Computed values

Compound; Space group; Case; Functional; Remark; Result; lab value
VRhCoIr; Pmmm; +1.6% biaxial strain in the (001) plane, other dimensions held; DFT-r2SCAN; -; "electronic density of states near the Fermi level (within about 0.2 eV) 0.579 states/eV per atom; Fermi velocity averaged over the Fermi surface 4.187 10⁵ m/s; mean in-plane stress (negative in compression) 10.07 GPa"; -
monoclinic CsBi₄Te₆; C2/m; (100) biaxial strain, ε_∥ = +2%, ε_⊥ = 0; DFT-PBEsol; -; "m_h* (harmonic average over directions) 0.158 m₀; total energy per atom referenced to zero strain 6.210 meV/atom; mean in-plane stress (negative in compression) 1.276 GPa"; -
tetragonal Al₃NbMo₄; P4/mmm; (100) biaxial strain, ε = -1%; DFT-r2SCAN; -; theoretical E_g 0.00 eV; -
tetragonal CdHfF₆; P4/mmm; (001) biaxial strain, ε = -0.75%; DFT-r2SCAN; -; "unit cell dimension a 4.158 angstrom; c-axis lattice parameter 8.897 angstrom; density 4.371 g/cm³; average nearest-neighbour interatomic distance 2.013 angstrom; smallest first-neighbour distance of fluorine 1.904 angstrom; maximum distance from F to its first-shell neighbors 2.079 angstrom"; -
orthorhombic CsMg₃ZnBiAs₂; Pmm2; -; PET-OMat-S (machine-learned potential); -; E_f -0.43 eV per atom; -
rhombohedral ordered AlP₀.₄As₀.₄Sb₀.₂; R3m; -; PET-OMAD-S (machine-learned potential); -; "VRH shear modulus G 33.83 GPa; E_VRH 87.11 GPa; elastic stiffness c11 117.4 GPa; elastic stiffness c12 47.51 GPa; elastic stiffness c13 37.93 GPa; elastic stiffness c33 133.6 GPa"; -
Hf2Ti2Al3; P6/mmm; +1.5% uniaxial strain along [1-100]; LAK; -; theoretical E_g 0.00 eV; -
rhombohedral CdCrF₆; R3̄; -; r²SCAN+rVV10; -; largest single-site spin moment (m_max) 1.723 μ_B; -
rhombohedral AlB₄NP₄; R3m; at 5 GPa; DFT-r2SCAN; -; "unit cell dimension a 3.122 angstrom; c-axis lattice parameter 40.77 angstrom; density 3.012 g/cm³; average nearest-neighbour interatomic distance 1.882 angstrom"; -
BaPtTeSe6; P312; -; WC; -; theoretical E_g 0.00 eV; -
orthorhombic LaInO₃; Pnma; (001) biaxial strain, ε = +1.2%; DFT-r2SCAN; -; average volume per atom 14.3 A^3/atom; unstrained LaInO3 (Pnma): volume = 13.97 Å³/atom (295 K, diffraction)
tetragonal Hf₅Co₄Ge; P4/mmm; -; DFT-PBEsol; without LO-TO splitting; maximum zone-center phonon frequency (no LO-TO splitting) 192 cm^-1; -
monoclinic TaSn₂S₂Se₄; C2/m; -; r²SCAN+rVV10; -; "unit cell dimension a 13.87 angstrom; unit-cell parameter b 3.647 angstrom; c-axis lattice parameter 8.956 angstrom; density 6.014 g/cm³; average nearest-neighbour interatomic distance 2.582 angstrom; cell angle beta (conventional cell) 103.4 deg"; -
monoclinic Si₂H₄O₂SSe; Pc; at 3 GPa; HSE06+D3; doubtful: the k-points may have missed a band edge, or a crossing of bands; CBM effective mass 1.00 m₀; -
orthorhombic ordered W₀.₇₅Mo₀.₂₅Se₁.₅Te₀.₅; Pmm2; +2.25% [010]/[001] shear strain; rev-vdW-DF2; -; CBM effective mass 0.66 m₀; -
orthorhombic MnZn₆; Cmmm; -; MACE-MPA-0 (machine-learned potential); -; average volume per atom 15.6 A^3/atom; -
trigonal Co₃Pt₂; P3̄m1; (0001) biaxial strain, ε = +1.5%; DFT-PBEsol; -; "unit cell dimension a 2.671 angstrom; c-axis lattice parameter 20.89 angstrom; density 14.59 g/cm³; average nearest-neighbour interatomic distance 2.509 angstrom; smallest first-neighbour distance of platinum 2.601 angstrom; maximum distance from Pt to its first-shell neighbors 2.871 angstrom"; -
rhombohedral Mg₃Sn₂S₂Te₃; R3m; -; DFT-PBEsol; -; average volume per atom 24.7 A^3/atom; -
monoclinic NiAgRu₆; P2/m; -; DFT-PBEsol; without LO-TO splitting; maximum zone-center phonon frequency (no LO-TO splitting) 249 cm^-1; -
rhombohedral Ta₃In₂S₆; R32; -; DFT-PBEsol; -; average volume per atom 20.4 A^3/atom; -
rhombohedral CGa₄Cl₆O; R3m; -; HSE06+D3; -; "theoretical minimum direct energy gap 3.744 eV; m_h* (harmonic average over directions) 1.083 m₀"; -
orthorhombic ordered In₀.₅Ga₀.₅S₀.₅Te₀.₅; Ima2; at 4.5 GPa; DFT-HSE06; -; theoretical minimum direct energy gap 0.297 eV; -
rhombohedral TaS₂; R3̄m; +2% strain along the [0001] axis, no transverse cell relaxation; rev-vdW-DF2; -; theoretical E_g 0.00 eV; -
KAgTlAlS4; I-4; -; DFT-HSE06; -; average volume per atom 26.3 A^3/atom; -